With r²SCAN+rVV10, we obtain for TaNb6 (I4/mmm, No. 139) (biaxial ε_∥ = +2.4%, (001) plane) a near-Fermi-level density of states (DOS, window half-width ≈ 0.2 eV) of 1.493 states/eV per atom.
Calculations on Nb4O5 (P42/nmc, No. 137) (-2.4% biaxial strain in (110), no Poisson relaxation) with r²SCAN yield a mean nearest-neighbour distance of 2.062 Å, a distance from oxygen to the closest atom in its first coordination shell of 2.047 Å and a longest O–X distance (X = first-shell neighbor) of 2.167 Å.
With MACE-MPA-0 (machine-learned potential), we obtain for CoRh3As4P4 (P1, No. 1) an atomic volume of 16.0 Å^3/atom.
With LDA+U+SOC, we obtain for a 2D form of AmOBr (+0.75% in-plane biaxial strain) a calculated electronic band gap of 2.01 eV.
With vdW-DF-cx, we obtain for MgCu2F6 (P-31m, No. 162) a calculated electronic band gap of 0.00 eV.
Calculations on Sr2Mg2ZnHg3Si4 (P1, No. 1) (Cm-type order, 39% pairs of dissimilar atoms) with PBEsol yield an atomic volume of 21.3 Å^3/atom.
Calculations on LuGa2Al2 (I4/mmm) (+1% biaxial strain in the (001) plane) with CHGNet 0.3.0 (machine-learned potential) yield an E(ε) − E(0) of 0.658 meV per atom and a half-trace of the in-plane stress tensor (compression negative) of 0.558 GPa.
Calculations on W2MoS4Te2 (Cm) with rev-vdW-DF2 yield a CBM effective mass of 0.64 m_e.
Calculations on Y3Ni4Zn2 (C2/m, No. 12) with r²SCAN yield an atomic volume of 17.1 Å^3/atom.
Calculations on Co8ZnInAl6 (Fmmm, No. 69) with PBEsol yield an atomic volume of 11.7 Å^3/atom.
Calculations on post-perovskite Fe2O3 (biaxial ε_∥ = -1.2%, (010) plane) with PBEsol (remark: doubtful) yield an atomic volume of 8.5 Å^3/atom. In the lab, unstrained Fe2O3 (R-3c) shows a volume of 10.06 Å³/atom (diffraction).
With PET-OMat-S (machine-learned potential), we obtain for Hf2Zr2Se7Te (Pm, No. 6) (remark: doubtful: it includes the strain energy of another functional's geometry) a ΔH_f of -1.28 eV per atom.